## cubic VInO4 (space group F-43m)
MS-PBEl results
volume: 27.0 Å³/atom
experimental value: VInO4 (Cmcm): volume = 13.53 Å³/atom (diffraction)

## tetragonal AgPd3Hf2 (space group P4mm), +0.5% [001] uniaxial strain
r²SCAN results
volume: 17.2 Å³/atom

## CaO, -3% [110] uniaxial strain
LDA results
volume: 12.8 Å³/atom
experimental value: unstrained CaO (Fm-3m): volume = 13.92 Å³/atom (300 K, diffraction)

## tetragonal Ni2YMg2 (space group I4/mmm)
r²SCAN results
volume: 18.2 Å³/atom

## tetragonal Rh2LaSi2P (space group I4/mmm)
LDA results
volume: 18.5 Å³/atom

## Na2YKI5Br (space group P1)
HSE06 results
volume: 42.3 Å³/atom

## orthorhombic CdPb2S3 (space group Immm), (001)-plane biaxial strain: +4.5%
PET-MAD-S 1.6 (machine-learned potential) results
volume: 25.9 Å³/atom

## triclinic ordered CuIn0.5Al0.5SSe (space group P1)
rev-vdW-DF2 results
volume: 21.8 Å³/atom

## tetragonal ZrHf3CN2 (space group I4mm)
r²SCAN results
volume: 13.7 Å³/atom

## TiW5Si4 (space group P4/mmm)
HSEsol results
volume: 14.2 Å³/atom

## tetragonal SnSrN2 (space group I-42d)
PBEsol+D3(BJ)-ATM results
volume: 16.2 Å³/atom

## tetragonal AgCuLu4La2 (space group I4mm)
r2SCAN+SOC results
volume: 27.5 Å³/atom

## monoclinic PdP2 (space group C2/c), -2.4% [001] uniaxial strain
MACE-MPA-0 (machine-learned potential) results
volume: 17.0 Å³/atom

## rhombohedral NbKO3 (space group R3m)
SevenNet-0 (machine-learned potential) results
volume: 13.7 Å³/atom
experimental value: NbKO3 (P4mm): volume = 12.98 Å³/atom (diffraction)

## IrAg2CuAl4 (space group P3m1), +1.6% uniaxial strain along [11-20]
r²SCAN results
volume: 15.8 Å³/atom

## Cd5ZnTe4Se2 (space group Cm)
PET-OMat-S (machine-learned potential) results
volume: 32.9 Å³/atom